When ClF2 in P-1 is calculated with HSE06, the calculated band-gap energy is 4.31 eV.
We ran r²SCAN on La2Pt2Sn in Cmmm and found that its calculated band-gap energy is 0.00 eV.
We ran HSE06 on SrAl2Te4 in I422 and found that its calculated band-gap energy is 2.21 eV.
When NbI2Cl2 in Immm is calculated with HSE06, the calculated band-gap energy is 0.00 eV.
We ran HSE06 on Ti3Pt4Sb4 in I-42m and found that its calculated band-gap energy is 1.43 eV.
When Rb2GeAs2 in Ibam is calculated with r²SCAN+rVV10, the calculated band-gap energy is 1.15 eV.
When TeBr2 in P2_1/c is calculated with HSE06, the calculated band-gap energy is 1.47 eV.
When MgIn2Te4 in R-3m is calculated with HSE06, the calculated band-gap energy is 0.95 eV.
We ran HSE06 on TlPb2F5 in Cmcm and found that its calculated band-gap energy is 4.70 eV.
We ran GW (G0W0@r²SCAN) on Na2PdP2 in P2_1/c (start: r²SCAN) and found that its calculated band-gap energy is 0.58 eV.
When CsNaRu2O6 in P-31m is calculated with r²SCAN+rVV10, the calculated band-gap energy is 1.11 eV.
When Bi3O4I in P4/mmm is calculated with an optimally tuned hybrid with spin-orbit coupling, the calculated band-gap energy is 2.28 eV.
We ran HSE06 on Sm6O8(O2) in C2/m (remark: 4f levels left out) and found that its calculated band-gap energy is 5.16 eV.
We ran HSE06 on Sc2O2S in P6_3/mmc and found that its calculated band-gap energy is 3.15 eV.
We ran HSE06 on PbThF6 in Pmma and found that its calculated band-gap energy is 6.92 eV.
We ran HSE06 on InGeI3 in Pnma and found that its calculated band-gap energy is 2.32 eV.
We ran HSE06 on KAlW2O8 in P-3m1 and found that its calculated band-gap energy is 6.30 eV.
We ran HSE06 on BGO (Bi4Ge3O12) and found that its calculated band-gap energy is 4.99 eV. In experiments on Bi4Ge3O12 (I-43d), the band gap is 4.1 eV (eulytite, 298 K, approximate value).
When cubic CsSnCl3 is calculated with DD-RSH-CAM with spin-orbit coupling, the calculated band-gap energy is 1.19 eV. As measured, it has a band gap of 2.83 eV (cubic perovskite, powder, 300 K, UV-visible diffuse reflectance).
We ran r²SCAN+U on Li2Ni2TeO6 in C2/m and found that its calculated band-gap energy is 3.21 eV.
When LiLa2SbN4 in I-4 is calculated with HSE06, the calculated band-gap energy is 3.02 eV.
When Tl5AsS4 in Cm is calculated with HSE06, the calculated band-gap energy is 1.22 eV.
When PdSn in P-6m2 is calculated with r²SCAN, the calculated band-gap energy is 0.00 eV. Experiment gives PdSn (B31, Pnma) a band gap of 0 eV (a metal, no gap).
We ran r²SCAN+U on Co2TcO4 in Imma and found that its calculated band-gap energy is 0.22 eV.
When KTlTe2 in I4/mcm is calculated with r²SCAN, the calculated band-gap energy is 0.30 eV.
We ran r²SCAN+rVV10 on BaLa2S4 in C2/m and found that its calculated band-gap energy is 0.99 eV.
We ran r²SCAN+U on K4Mn3F11 in P4mm and found that its calculated band-gap energy is 1.66 eV.
We ran HSE06 on K2TiF6 in P-3m1 and found that its calculated band-gap energy is 7.25 eV.
When NaLi3(SO4)2 in C2 is calculated with HSE06, the calculated band-gap energy is 7.65 eV.
We ran r²SCAN+U+rVV10 on FePO4 in Cmcm and found that its calculated band-gap energy is 2.32 eV.
We ran HSE06 on SrClF in R-3m and found that its calculated band-gap energy is 6.79 eV.
When defect chalcopyrite ZnAl2Te4 (start: r²SCAN) is calculated with GW (G0W0@r²SCAN), the calculated band-gap energy is 2.99 eV.